monoclinic TlGaSe2 (C2/c) was studied in optB86b-vdW (remark: it relaxed far from the starting structure), where its energy of formation equals -0.55 eV per atom. K4Ge(P2S6)2 (C2/c) (on the r2SCAN+rVV10 structure) was studied in G0W0@r²SCAN, plus r²SCAN's shift by spin-orbit coupling, where its computed least direct gap equals 4.00 eV. Ga5Dy3O12 garnet was studied in r²SCAN0 (remark: of the electrons alone, at long wavelengths), where its refractive index equals 1.88 and its birefringence equals 0.000. Within MS2, alpha-Sr3P2O8 (R-3m, rhombohedral) is found to have a lattice constant a of 5.380 Å and a lattice constant c of 19.832 Å. In experiments on Sr3P2O8 (R-3m), a = 5.388, c = 19.786 Å (palmierite). TbPO4 (I41/amd) was studied in optB86b-vdW, under hydrostatic pressure, where its bulk modulus equals 146 GPa. Within HSEsol, BaTm2CuO5 (Pnma) (remark: 4f levels left out) is found to have a computed band gap of 3.70 eV. Within HSEsol, MnAl2O4 spinel (Fd-3m) is found to have an isotropic shear modulus of 86.4 GPa, an isotropic Young's modulus of 228 GPa, an isotropic Poisson's ratio of 0.319, an elastic constant C11 of 287 GPa, an elastic constant C12 of 172 GPa and an elastic constant C13 of 172 GPa. Experiment gives it a shear modulus of 88.7 GPa (single crystal, Brillouin scattering), a C11 of 271.3 GPa (single crystal, Brillouin scattering) and a C12 of 164.8 GPa (single crystal, Brillouin scattering). Within vdW-DF2, TiS3 (P21/m, monoclinic) is found to have a volume of 20.8 Å³ per atom. Experimentally, it has a volume of 18.12 Å³/atom (293 K, diffraction). diaspore (AlO2H) was studied in r²SCAN+D4, where its computed least direct gap equals 6.70 eV. PbMg2 (Fm-3m, cubic) was studied in BLYP, where its longitudinal speed of sound equals 3.44 km/s, its transverse speed of sound equals 2.08 km/s and its Debye temperature equals 223 K. In experiments on PbMg2 (Fm-3m), the Debye temperature is 244 K (300 K). Within revPBE+D3, langasite-type TaGa3Sr3Si2O14 is found to have a computed least direct gap of 4.10 eV. copper metaborate CuB2O4 was studied in GGA-PBE, where its volume equals 9.1 Å³ per atom. Experimentally, it has a volume of 8.82 Å³/atom (diffraction). full-Heusler InMnCu2 was studied in r²SCAN, where its energy of formation equals -0.06 eV per atom. Within rev-vdW-DF2, CoSb2O6 (P42/mnm, tetragonal) is found to have a spin moment of Co of 2.48 μB. Experiment gives it an ordered moment of 3.3 μB (powder, for Co, neutron diffraction). pyrite-type MnTe2 (Pa-3, cubic) was studied in LAK (remark: in its own antiferromagnetic order), where its net moment equals 0.00 μB per atom. Within BEEF-vdW, with its ensemble's spread, cotunnite-type ThS2 is found to have an energy of formation of -2.05 eV per atom. As measured, it has a formation enthalpy of -627 kJ/mol, or -2.17 eV/atom (orthorhombic).